Computed values

Formula & Space group & System & lab value & Method & Result \\
\hline
cubic PbTiO3 & Pm-3m & - & PbTiO3 (P4mm): Young's modulus = 81 GPa (298 K) & r2SCAN+rVV10 & modulus of rigidity (G) 106 GPa; E 270 GPa \\
Hf3Se2 & I4/mmm & (001) surface, slab: large & - & r2SCAN+rVV10 & H adsorption energy with the functional used in this calculation 0.62 eV \\
cobalt manganese antimonide Co2MnSb & P4/mmm & - & - & DFT-r2SCAN & volume 13.5 Å3/atom \\
B2 NiAl & Pm-3m & (110) surface, slab: large & - & RPBE & O adsorption energy (RPBE) -0.38 eV \\
Ba2ZnTeO6 & C2/m & - & Ba2ZnTeO6 (12-layer polytype, R-3m): band gap = 3.52 eV (powder, UV-visible absorption) & DFT-HSE06 & theoretical bandgap energy 3.85 eV \\
ordered HgSe0.25S0.75 & Pmn21 & - & - & DFT-HSE06 & theoretical minimum direct band gap 0.30 eV; bandgap calculated with spin–orbit coupling (SOC) 0.28 eV \\
zinc-blende InP & F-43m & - & band gap = 1.35 eV (300 K) & QSGW & theoretical bandgap energy 1.81 eV \\
thorium hafnium nitride ThHf2N3 & P-3m1 & - & - & DFT-r2SCAN & ΔHf -1.84 eV/atom \\
Pd5InAl2 intermetallic & I4/mmm & (001) face & - & DFT-r2SCAN & E_surf 1.26 J m⁻² \\
INa3O & P63/mmc & - & - & DFT-HSE06 & theoretical bandgap energy 3.17 eV \\
Ta3AsTe3 & P63/m & - & - & r2SCAN+rVV10 & bulk modulus 87 GPa \\
CuIn2PSe2 & I-4m2 & - & - & HSE06+D3 & net magnetization 0.00 μB per atom \\